compound  space group  case  method  remark  result  lab value
B1 strontium oxide  -  -  r2SCAN0  -  formation energy -2.96 eV/atom  formation enthalpy = -141 kcal/mol (rock salt)
Ba2Mg(BO3)2  R-3m  -  HSE06  -  magnetic moment 0.00 μB/atom  -
MgScZr  I4/mmm, No. 139  -  r2SCAN  -  volume 25.1 Å³/atom  -
BFe5Si2  I4/mcm, No. 140  -  r2SCAN, from the optical spectrum  -  plasma energy of the free electrons 1.54 eV  -
Ba2H6Mg  P-3m1, No. 164  -  r2SCAN  -  formation energy -0.57 eV/atom  -
AlCoFe(11-20) surface  P3m1, No. 156  -  r2SCAN  -  surface energy 2.18 J/m2  -
Be2CdSe3  Fdd2, No. 43  -  r2SCAN+rVV10  -  shear modulus 35 GPa; Young's modulus 90 GPa  -
CaCu2S2  P-3m1, No. 164  -  perturbation theory (r2SCAN)  -  electronic permittivity, as AMSET was given it 7.4  -
SrIn2O4 (strontium indate)  Pnma, No. 62  temperature: 300  HSE06  -  lattice thermal conductivity along c at 300 K by the Boltzmann equation in HSE06 4.58 W/(m K)  -
CuOSeY  P4/nmm, No. 129  temperature: 300, mass of: Cu, mass: 16.0  Boltzmann equation in the hybrid HSE06, with Cu's mass set to 16  -  share of the lattice thermal conductivity that is tunnelling between modes at 300 K by the Boltzmann equation in HSE06, with one element's mass changed 5.46 %; share of the heat-carrying phonons' scattering that is by four-phonon collisions at 300 K by the Boltzmann equation in HSE06, with one element's mass changed 13.1 %; free path beyond which half of the heat is carried at 300 K by the Boltzmann equation in HSE06, with one element's mass changed 6.9 nm; lattice thermal conductivity along a at 300 K by the Boltzmann equation in HSE06, with one element's mass changed 5.12 W/(m K); lattice thermal conductivity along b at 300 K by the Boltzmann equation in HSE06, with one element's mass changed 5.12 W/(m K); lattice thermal conductivity along c at 300 K by the Boltzmann equation in HSE06, with one element's mass changed 1.71 W/(m K)  -
NaSb  P21/c, No. 14  -  perturbation theory (r2SCAN)  -  electronic permittivity, as AMSET was given it 10.6  -
La2O4Zn  Pnma, No. 62  -  r2SCAN+rVV10  -  bulk modulus 88 GPa  -
AlSiCN  Pmn21  temperature: 300  Boltzmann equation in r2SCAN  -  mean lattice thermal conductivity in r2SCAN at 300 K 255.5 W/(m K); lattice thermal conductivity in its worst direction at 300 K by the Boltzmann equation in r2SCAN 234.51 W/(m K); ratio of the best direction's lattice thermal conductivity to the worst's at 300 K by the Boltzmann equation in r2SCAN 1.25; mean width of the phonons, as a share of their frequency, at 300 K by the Boltzmann equation in r2SCAN 0.18 %; share of the lattice thermal conductivity that is tunnelling between modes at 300 K by the Boltzmann equation in r2SCAN 0.04 %  -
SbScSe3  Pnma, No. 62  -  HSE06+D3  -  calculated band gap 1.56 eV  -
MgSb2O6 (magnesium antimonate)  P42/mnm, No. 136  -  r2SCAN  -  lattice thermal conductivity in its best direction at 300 K by the Boltzmann equation in r2SCAN 33.03 W/(m K); share of the lattice thermal conductivity in r2SCAN at 300 K that is left in grains of 50 nm 35.9 %  -
BaLaAlO4  P212121  -  HSE06  -  calculated band gap 6.08 eV  -
Bi2SiZn(3 1 2) surface  I-42d, No. 122  -  r2SCAN+rVV10  -  surface energy 0.60 J/m2  -
L12 MnZn3  Pm-3m  -  phonons alone in PBEsol, with the spins held in order, at 300 K  -  phonon-limited mean free path of electrons at 300 K 11.4 nm; phonon-limited resistivity at 300 K 15.94 μΩ cm  -
inverse Heusler CoFe2Ge  -  -  r2SCAN  -  largest atomic moment 2.84 μB; magnetisation 1.49 T; size of the spin polarisation at Fermi level 40 %; lead of parallel spins over the best other order 98 meV per magnetic atom  saturation moment per atom = 1.35 μB (polycrystal, 5 K, SQUID magnetometry at 5 T)
CaO6SnTi2  Pmc21, No. 26  -  HSE06  -  formation energy -2.77 eV/atom  -
SiTa  Pnma, No. 62  -  r2SCAN, from the Fermi surface  -  mean plasma frequency 5.10 eV  -
Al4As4CdSe(11-23) surface  R3m, No. 160  -  r2SCAN  may be polar  surface energy 0.84 J/m2  -
LaMg4Ni  P-62m  -  a calculation of the electrons' pair interaction (RPA screening on LDA's bands)  -  screened Coulomb repulsion μ 0.55  -
CuNaTe  P4/nmm, No. 129  -  r2SCAN  -  formation energy -0.58 eV/atom  -
C2Gd2Re  Pnma, No. 62  -  r2SCAN+rVV10  -  largest atomic moment 7.04 μB; magnetisation 0.00 T; size of the spin polarisation at Fermi level 0.00 %; lead of parallel spins over the best other order -14 meV per magnetic atom  -
ZnInAlS4  I-4  -  r2SCAN+rVV10  -  volume 22.3 Å³/atom  -
In6Se7  P21/m  -  Boltzmann equation in r2SCAN  -  mean width of the phonons, as a share of their frequency, at 300 K by the Boltzmann equation in r2SCAN 9.10 %  -
Cu3Au-type NiPt3(1 1 1) surface  -  -  r2SCAN  -  work function 5.28 eV  -
AlO6Y3  Cmc21, No. 36  -  r2SCAN  -  electronic permittivity 3.68; lowest optical vibration at Γ 100 cm⁻¹; highest vibration at Γ, with the longitudinal shift 801 cm⁻¹; lowest polar vibration 144 cm⁻¹; static birefringence 0.12  -
As4CdGa4S  Cm, No. 8  -  r2SCAN+rVV10  -  magnetic moment 0.00 μB/atom  -
CuHg2GaS4  I-4  -  r2SCAN  -  bulk modulus 70 GPa  -
ScBr  R-3m  -  r2SCAN+D4  -  volume 26.1 Å³/atom  -